In experiments on UAsSe (P4/nmm), the volume is 22.11 Å³/atom (diffraction). According to r2SCAN meta-GGA, UAsSe (P4/nmm) has an average volume per atom of 23.2 A^3/atom.
At the r2SCAN+rVV10 level, Hf4MoSe5Te5 (P3m1) shows an E_form of -1.02 eV/atom.
According to optB88-vdW, Cu2HfP2 (P-3m1) (biaxially strained by -0.5% in the (0001) plane) has an average volume per atom of 15.4 A^3/atom.
In experiments on ZnS (β, F-43m), the band gap is 3.6 eV (0 K). According to HSE06 hybrid DFT, 15R-ZnS (R3m) has a calculated min. direct gap of 3.452 eV.
According to r2SCAN0, MgZnSn2As4 (Ama2) (remark: doubtful: it includes the strain energy of another functional's geometry) has a total energy with respect to the I-4-ordered phase of 42.63 meV atom⁻¹.
According to PET-OMat-S (machine-learned potential), CdAl4P4Se (R3m) has a lowest zone-center optical phonon frequency (negative if imaginary) of 19.01 cm-1.
According to r2SCAN meta-GGA, Hf3TiN2 (Amm2) (biaxially strained by +1% in the (001) plane) has a longest Ti–neighbour distance in the first coordination sphere of 2.117 Å and a (001) out-of-plane strain of -0.576 %.
According to rigid-ion Morse (force field), Ba2SrTi3O9 (Amm2) (-3% biaxial strain in the (010) plane) (remark: doubtful) has a strain energy per atom of 26.14 meV atom⁻¹ and an average in-plane normal stress (+ tensile, − compressive) of -11.63 GPa.